With DFT (PBEsol), we obtain for Nb₅Te₄ (I4/m) ((001) in-plane biaxial strain of -0.5%) a volume per atom of 21 Å³ per atom. As measured, unstrained Nb5Te4 (I4/m) has a volume of 21.63 Å³/atom (diffraction).
Calculations on Pb4GeS2Se3 (R-3m) with DFT (PBEsol) yield a bulk modulus B_0 of 58 GPa.
Calculations on Nb2VReS8 (Imm2) with r2SCAN+D3(BJ) (remark: without LO-TO splitting) yield a highest-frequency Γ mode without LO–TO splitting of 452 cm^-1.
With DFT-LDA, we obtain for Li₂ZnGeS₄ (Pmn2₁) a calculated direct gap E_g,dir of 2.136 eV. When Li2ZnGeS4 (β, monoclinic, Pc) is measured, the band gap is 3.49 eV.